C8H7ClO2Ru in P-1 / DD-RSH-CAM+SOC / calculated band gap 6.16 eV
Ni2AuCuSn4 in P-3m1 / HSE06 / density of states within about 0.2 eV of the Fermi level 0.289 states/eV per atom
Cs2UO4 in I4/mmm / GAM / formation energy -2.37 eV/atom [experimental value: formation enthalpy -1930 kJ/mol (298.15 K, solution calorimetry)]
C22H12Se4 in P-1 / r²SCAN+D3(BJ) / bulk modulus 13 GPa
Sr2BaAsPO8 in R3m / mBEEF / onset of strong absorption (10 per μm) 6.338 eV / reflectance at 589 nm 7.961 % / refractive index at 589 nm 1.786 / extinction coefficient at 589 nm 0.000 / refractive index at 193 nm 2.202 / extinction coefficient at 193 nm 0.169
WAlO4 in Cmmm, -0.75% uniaxial strain along [010] / r²SCAN / volume 9.9 Å³/atom [experimental value: unstrained WAlO4 (C2/m): volume 9.78 Å³/atom (diffraction)]
K4AuI2Cl in P2/m / DD-PBE0 / calculated band gap 4.85 eV
Ba2MnP2O8 in C2/m, +1.6% biaxial strain in the (001) plane, other dimensions held / HSE06 / magnetic moment 0.38 μB/atom
Be4CdTe5 in P3m1 / PBEsol / hole mass (harmonic mean over directions) 0.417 m_e
ZnIn2O4 in Cmcm / PBEsol / volume 11.7 Å³/atom
Ca3CoO in Pm-3m, spins up-up-down / r²SCAN / largest spin moment on one atom 2.041 μB
GaAlTe3 in Cmc21 / rev-vdW-DF2 / electron effective mass 0.23 m_e
gamma-TiAl in P4/mmm, +1.5% uniaxial strain along [110] / MACE-MPA-0 (machine-learned potential) / lowest optical phonon at the zone centre (negative if imaginary) 223.0 cm⁻¹
MnCd2 in P4/mmm / TM (remark: not the ground state) / calculated band gap 0.00 eV
HfTeHI in R3m / PET-OMAD-S+D3(BJ) (machine-learned potential) / volume 20.5 Å³/atom
RhSn2 in Cmce / PBEsol+DMFT / largest lasting moment of a d shell in the paramagnet 0.029 μB / largest instantaneous moment of a d shell 1.129 μB / mass enhancement of the quasiparticles 1.045